Task: estimate the r²SCAN result for Li15Cu8Si8 (space group No. 160).
Answer: fraction of incident solar radiation absorbed by a flat surface 35 %, Q_LSP (−ε′/ε″) at 532 nm 0.00, reflectance R at λ = 532 nm 23 %, visible light transmission (VLT) at 10 nm film thickness 66 %, ΔR between polarizations at 532 nm 2 points and plasma frequency anisotropy ωp,mid/ωp,max along the principal axes 1

Q: What does phonons alone in r2SCAN, at 300 K give for Sc3PbC (space group Pm-3m)?
A: The electron mean free path λ at 300 K (r2SCAN) is 8.0 nm.

Task: estimate the a calculation of effective masses (r2SCAN on HSE06's structure, without spin-orbit coupling) result for LiGe2N3 (space group No. 36).
Answer: mean hole effective mass mh* 2.28 m_0, electron DOS mass 0.32 m_0, m*e along the lightest axis 0.27 m_0, m*e along the heaviest axis 0.36 m_0, energy of the next band above the CBM at the same k-point, relative to the CBM 1.96 eV and hole DOS mass 4.23 m_0

Q: What does r2SCAN+D4 give for rhombohedral SbI3 (space group R-3)?
A: The calculated density is 4.94 g/cm3 and the energy above the lowest-energy combination of other phases is -119 meV/atom.
Experimentally, SbI3 (R-3) has a density of 4.92 g/cm³ (290 K).

Task: estimate the rev-vdW-DF2 result for Tl2PtBr4 (space group Cmmm).
Answer: net magnetic moment μ 0.0 μB per atom

Task: estimate the r2SCAN+rVV10 result for rock-salt LiCl (space group No. 225) (remark: without LO-TO splitting).
Answer: highest phonon wavenumber at q = 0 (without LO–TO splitting) 208 cm⁻¹
In experiments on LiCl (Fm-3m), the highest zone-centre phonon is 201 cm⁻¹ (film, far-infrared transmission).

Q: What does r²SCAN give for HfGe2 (space group No. 63)?
A: The calculated density is 10.09 g/cm3, the energy above the lowest-energy combination of other phases is -20 meV/atom, the energy of cohesion is 5.21 eV per atom and the DOS at EF is 0.27 per eV per atom.

Task: estimate the Boltzmann equation in PET-MAD, on a structure that the potential relaxed and DFT didn't result for nordenskiöldine (CaSn(BO3)2) (temperature: 300).
Answer: relative weight of the Wigner coherence term in κ_lat at 300 K (BTE with an ML interatomic potential) 3 %, τ_4ph⁻¹/τ_tot⁻¹ for heat-carrying phonons at T = 300 K (machine-learned potential, Boltzmann equation) 5 % and Λ at κ_cum/κL = 0.5 (MLP-based phonon BTE, 300 K) 47.6 nm

Q: What does HSE give for AlO(NO3) (space group No. 11)?
A: The computed minimum direct band gap is 5.45 eV.

Q: What does HSE give for Ge2SiH (space group No. 2)?
A: The computed energy band gap is 1.2 eV.

Q: What does r2SCAN, of the electrons alone give for TeSe (space group No. 154)?
A: The optical anisotropy Δn is 0.789 and the refractive index (RI) is 3.950.
Experiment gives TeSe (phase not stated) a refractive index of 2.8 (film, at 550 nm).

Q: What does r²SCAN give for Li2MgZnSb2 (space group No. 26)?
A: The effective mass of electrons is 0.25 m_0.

Q: What does r2SCAN+rVV10 give for Ga3IrS3 (space group No. 8)?
A: The ε(0) is 14.

Task: estimate the r2SCAN, fully quasi-harmonic result for TaRuSb (space group No. 216).
Answer: direction-averaged CLTE at 300 K (full QHA with r2SCAN) 5.9 ppm/°C

Q: What does r²SCAN give for cubic perovskite PrAlO3 (remark: 4f moments left out)?
A: The net magnetic moment μ is 0.0 μB per atom.

Q: What does r²SCAN give for MgAs2P2 (space group No. 14)?
A: The ion-clamped dielectric constant is 10.03, the frequency of the softest optical mode at the Brillouin-zone center is 97 cm⁻¹ and the wavenumber of the highest vibrational mode at the Brillouin zone center with TO–LO splitting is 387 cm⁻¹.

Task: estimate the r²SCAN result for Li2PtGa (space group No. 216).
Answer: formation energy per atom -0.7 eV per atom

Q: What does HSE give for Ba3Ti3O6(BO3)2 (space group No. 157)?
A: The computed energy band gap is 4.2 eV.

Task: estimate the r2SCAN+rVV10 result for wurtzite CdSe (space group P63mc) (remark: without LO-TO splitting).
Answer: highest phonon wavenumber at q = 0 (without LO–TO splitting) 188 cm⁻¹

Q: What does r2SCAN with spin-orbit coupling give for LaBi2Te2I5 (space group Pm)?
A: The spin splitting at the top of the valence band with the r2SCAN meta-GGA is 165 meV, the αR (VBM, r2SCAN) is 1.86 eV Å, the uniaxial share of the spin texture around the valence band maximum, calculated with r2SCAN is 58 %, the overall uniaxial spin fraction at the valence band maximum in r²SCAN is 57 % and the conduction-band-edge spin splitting calculated with r²SCAN is 238 meV.

Q: What does G0W0 with spin-orbit coupling give for Na2LiAuTe2 (space group No. 15)?
A: The computed energy band gap is 3.1 eV.

Task: estimate the HSE result for Sc2Te3 (space group Fddd).
Answer: computed minimum direct band gap 0.60 eV

Task: estimate the r²SCAN result for LaRe4Ge2 (space group P42/mnm).
Answer: calculated density 14.16 g/cm3, energy above the lowest-energy combination of other phases 164 meV/atom and DOS at EF 0.62 per eV per atom

Task: estimate the GGA-PBE result for Li2ZrSi2 (space group No. 139).
Answer: formation energy per atom -0.4 eV per atom